Calculated properties

W4MnCr7Ge2Si2 (space group #42) was studied in HSE (remark: doubtful: it includes the strain energy of another functional's geometry), where its enthalpy of mixing ΔH_mix from the P4/mmm end members W2Mn4GeSi and W2Cr4GeSi equals -50.41 meV per atom.

InAl2NAs2 (space group #156) was studied in PET-OMat-S (machine-learned potential), where its G_VRH equals 38.88 GPa, its E_VRH equals 99.50 GPa, its elastic constant C11 equals 135.1 GPa, its elastic constant C12 equals 46.80 GPa, its elastic constant C13 equals 38.51 GPa and its elastic constant C33 equals 159.7 GPa.

N substituting for O (site 4 of 4) in YScTa2O8 (space group C2) (1 in 16) was studied in HSE (remark: doubtful: it includes the strain energy of another functional's geometry), where its energy of substitution equals 5.5 eV.

LaCuS2 (space group #14) was studied in r²SCAN, where its a equals 6.618 Å, its b-axis length equals 7.310 Å, its cell length c equals 6.929 Å and its lattice parameter β (conventional cell) equals 98.06 °. As measured, it has a = 6.619, b = 7.31, c = 6.926 Å (diffraction, on the paper's own axes).

Within r²SCAN, the (001) surface of VNbO4 (space group I41/a) (5.1 Å film) is found to have a maximum spin magnetic moment on a single atom of 1.514 Bohr magnetons.

The point defect Cu_Rh in L12 TiRh3 (1/24 substitution) was studied in r²SCAN-L, where its DOS within ~0.4 eV of EF equals 0.872 states/eV per atom.

Within GGA-PBEsol, MgAl2Se3S (space group Cm) is found to have an E_f of -1.0 eV per atom.

MnFe2Co3(010) (space group #65) (film 4.0 angstroms in thickness) was studied in r²SCAN (remark: doubtful: it includes the strain energy of another functional's geometry), where its γ_surf equals 2.3 J/m2.

ordered HgSe0.5Te0.5(100) (space group #31) (film 13.4 angstroms in thickness) was studied in HSE12s, where its IP equals 5.5 eV.

Within GGA-PBEsol, Sc2NiAl4Ge2(001) (space group #139) (film 9.3 angstroms in thickness) is found to have a DOS within ~0.2 eV of EF of 0.575 states/eV per atom.

BaZrWN4 (space group #11) was studied in r²SCAN, where its conduction-band effective mass equals 1.07 m_e.

Within r²SCAN, the point defect Vac_As^{×} (site 2 of 7) in In4GaAl2As7 (space group #160) (42-atom cell, chemical potentials of the pure elements) (remark: doubtful) is found to have an E_form of 3.2 eV.